Computed values

Formula & Symmetry & Method & Remark & Result & experiment \\
\hline
LiHf2Mn3P3 & Amm2 & DFT (PBEsol) & - & maximum atomic magnetic moment μ$_{max}$ 1.52 Bohr magnetons; saturation magnetization 0.17 T; abs(P(E$_F$)) 25 %; FM stabilisation energy against the most favourable competing order -20 meV per magnetic atom & - \\
MnCrS$_2$ & P-4m2 & r2SCAN meta-GGA & - & maximum atomic magnetic moment μ$_{max}$ 4.08 Bohr magnetons; saturation magnetization 0.14 T; abs(P(E$_F$)) 100 %; FM stabilisation energy against the most favourable competing order -129 meV per magnetic atom & - \\
UCuGa & P6$_3$/mmc & r2SCAN meta-GGA & - & maximum atomic magnetic moment μ$_{max}$ 2.32 Bohr magnetons; saturation magnetization 0.00 T; abs(P(E$_F$)) 0.0 %; FM stabilisation energy against the most favourable competing order -37 meV per magnetic atom & - \\
LaYSi$_2$ & I4$_1$md & r2SCAN meta-GGA & - & maximum atomic magnetic moment μ$_{max}$ 0.09 Bohr magnetons; saturation magnetization 0.06 T; abs(P(E$_F$)) 12 %; FM stabilisation energy against the most favourable competing order 6 meV per magnetic atom & - \\
ε-FeO(OH) & Pmn21 & r²SCAN+U & - & maximum atomic magnetic moment μ$_{max}$ 3.92 Bohr magnetons; saturation magnetization 0.00 T; FM stabilisation energy against the most favourable competing order -192 meV per magnetic atom & FeO(OH) (α (goethite), Pnma): ordered moment 4 μB (for Fe); FeO(OH) (α, goethite, Pnma): saturation magnetisation 0.0025 T (298 K, approximate, weak ferromagnetism of antiferromagnet) \\
NaMn$_4$HO$_4$ & I-4 & HSE06 hybrid DFT & - & maximum atomic magnetic moment μ$_{max}$ 3.86 Bohr magnetons; saturation magnetization 0.00 T; FM stabilisation energy against the most favourable competing order -177 meV per magnetic atom & - \\
MnVO$_4$ & I4$_1$md & r2SCAN meta-GGA & - & maximum atomic magnetic moment μ$_{max}$ 2.62 Bohr magnetons & - \\
Co$_2$ZrTl & Fm-3m & r2SCAN meta-GGA & - & maximum atomic magnetic moment μ$_{max}$ 1.51 Bohr magnetons; saturation magnetization 0.00 T; abs(P(E$_F$)) 0.0 %; FM stabilisation energy against the most favourable competing order -119 meV per magnetic atom & - \\
KEuTi$_2$O$_6$ & P4/mmm & r2SCAN meta-GGA & - & maximum atomic magnetic moment μ$_{max}$ 6.16 Bohr magnetons; saturation magnetization 0.60 T; abs(P(E$_F$)) 100 %; FM stabilisation energy against the most favourable competing order 5 meV per magnetic atom & - \\
CuScWCl$_7$ & P-1 & r²SCAN+rVV10 & - & maximum atomic magnetic moment μ$_{max}$ 0.99 Bohr magnetons; saturation magnetization 0.00 T; FM stabilisation energy against the most favourable competing order -85 meV per magnetic atom & - \\
Mg$_3$CoO$_4$ & Pm-3m & r2SCAN meta-GGA & - & maximum atomic magnetic moment μ$_{max}$ 2.48 Bohr magnetons; FM stabilisation energy against the most favourable competing order -152.2 meV per magnetic atom & - \\
Cu$_3$Si$_2$O$_7$ & P-3m1 & r²SCAN+D4 & - & maximum atomic magnetic moment μ$_{max}$ 0.65 Bohr magnetons; saturation magnetization 0.00 T; FM stabilisation energy against the most favourable competing order -2 meV per magnetic atom & - \\
tolbachite (CuCl2) & C2/m & r2SCAN meta-GGA & - & maximum atomic magnetic moment μ$_{max}$ 0.57 Bohr magnetons; saturation magnetization 0.00 T; FM stabilisation energy against the most favourable competing order -10.7 meV per magnetic atom & ordered moment 0.5 μB (monoclinic layered, for Cu, 2 K, neutron powder diffraction) \\
GdYN2 & R-3m & r2SCAN meta-GGA & the magnetic order is undecided & maximum atomic magnetic moment μ$_{max}$ 6.92 Bohr magnetons; saturation magnetization 1.36 T; abs(P(E$_F$)) 100 %; FM stabilisation energy against the most favourable competing order 0.0 meV per magnetic atom & - \\
Hg$_3$Mn$_2$Te$_2$Cl$_6$ & P-3m1 & r²SCAN+rVV10 & - & maximum atomic magnetic moment μ$_{max}$ 4.43 Bohr magnetons; saturation magnetization 0.00 T; FM stabilisation energy against the most favourable competing order -30 meV per magnetic atom & - \\
CsKCoO$_3$ & P2$_1$/m & r²SCAN+U & - & maximum atomic magnetic moment μ$_{max}$ 2.84 Bohr magnetons; saturation magnetization 0.00 T; FM stabilisation energy against the most favourable competing order -310 meV per magnetic atom & - \\
Br$_{2}$FeRbS & Cmcm & r²SCAN+rVV10 & - & maximum atomic magnetic moment μ$_{max}$ 3.41 Bohr magnetons; saturation magnetization 0.00 T; FM stabilisation energy against the most favourable competing order -349 meV per magnetic atom & - \\
C$_{5}$Th$_{4}$U & I4/m & r2SCAN meta-GGA & - & maximum atomic magnetic moment μ$_{max}$ 0.85 Bohr magnetons; saturation magnetization 0.05 T; abs(P(E$_F$)) 6 %; FM stabilisation energy against the most favourable competing order 6 meV per magnetic atom & - \\
Fe$_3$VS$_4$ & P6$_3$mc & r²SCAN+rVV10 & - & maximum atomic magnetic moment μ$_{max}$ 3.20 Bohr magnetons; saturation magnetization 0.00 T; FM stabilisation energy against the most favourable competing order -226 meV per magnetic atom & - \\
CuNiS6 & Pnn2 & r²SCAN+rVV10 & - & maximum atomic magnetic moment μ$_{max}$ 0.58 Bohr magnetons; saturation magnetization 0.00 T; abs(P(E$_F$)) 0.0 %; FM stabilisation energy against the most favourable competing order -5 meV per magnetic atom & - \\
Ca$_3$Co$_5$O$_{10}$ & P-1 & r²SCAN+U & - & maximum atomic magnetic moment μ$_{max}$ 2.54 Bohr magnetons; saturation magnetization 0.18 T; FM stabilisation energy against the most favourable competing order 378 meV per magnetic atom & - \\
K4CuO2I2 & Fmmm & r²SCAN+rVV10 & - & maximum atomic magnetic moment μ$_{max}$ 0.59 Bohr magnetons; saturation magnetization 0.00 T; FM stabilisation energy against the most favourable competing order -8.1 meV per magnetic atom & - \\
CsTiO$_2$ & I-4 & r²SCAN+U & - & maximum atomic magnetic moment μ$_{max}$ 0.66 Bohr magnetons; saturation magnetization 0.15 T; FM stabilisation energy against the most favourable competing order 9 meV per magnetic atom & - \\
RbV$_2$HSe$_2$ & P4/mmm & r²SCAN+rVV10 & - & maximum atomic magnetic moment μ$_{max}$ 1.71 Bohr magnetons; saturation magnetization 0.00 T; FM stabilisation energy against the most favourable competing order -384 meV per magnetic atom & - \\
cobalt(II) metavanadate & C2/c & r²SCAN+U & the magnetic order is undecided & maximum atomic magnetic moment μ$_{max}$ 2.57 Bohr magnetons; saturation magnetization 0.37 T; FM stabilisation energy against the most favourable competing order 0.0 meV per magnetic atom & CoV2O6 (C2/m): ordered moment 4.77 μB (for Co, including a large orbital part, at 4 K, by neutron diffraction, on a powder); CoV2O6 (P-1): saturation moment per atom 0.3222 μB (powder, in a saturating field, 2 K, magnetisation isotherm) \\
YFe4Rh2 & P42/mnm & r2SCAN meta-GGA & - & maximum atomic magnetic moment μ$_{max}$ 3.04 Bohr magnetons; saturation magnetization 1.34 T; abs(P(E$_F$)) 41 %; FM stabilisation energy against the most favourable competing order 11.2 meV per magnetic atom & - \\
BaScCo4P4 & P4/mmm & r2SCAN meta-GGA & the magnetic order is undecided & maximum atomic magnetic moment μ$_{max}$ 0.65 Bohr magnetons; saturation magnetization 0.20 T; abs(P(E$_F$)) 0.0 %; FM stabilisation energy against the most favourable competing order 1 meV per magnetic atom & - \\
GdBe2Si2 & I4/mmm & r2SCAN meta-GGA & - & maximum atomic magnetic moment μ$_{max}$ 7.07 Bohr magnetons; saturation magnetization 0.00 T; abs(P(E$_F$)) 0.0 %; FM stabilisation energy against the most favourable competing order -32 meV per magnetic atom & - \\
CmB$_{12}$ & Fm-3m & r2SCAN meta-GGA & - & maximum atomic magnetic moment μ$_{max}$ 6.51 Bohr magnetons; saturation magnetization 0.00 T; abs(P(E$_F$)) 0.0 %; FM stabilisation energy against the most favourable competing order -103 meV per magnetic atom & - \\
NbV$_3$O$_6$ & P2$_1$ & r²SCAN+U & - & maximum atomic magnetic moment μ$_{max}$ 1.95 Bohr magnetons; saturation magnetization 0.00 T; FM stabilisation energy against the most favourable competing order -102 meV per magnetic atom & - \\
Mn2F5 & P4/n & r²SCAN+U & - & maximum atomic magnetic moment μ$_{max}$ 4.10 Bohr magnetons; saturation magnetization 0.00 T; FM stabilisation energy against the most favourable competing order -23 meV per magnetic atom & - \\
Mg2Mn3O8 & R-3m & r²SCAN+U & the magnetic order is undecided & maximum atomic magnetic moment μ$_{max}$ 2.68 Bohr magnetons; saturation magnetization 0.74 T; FM stabilisation energy against the most favourable competing order -0.3 meV per magnetic atom & - \\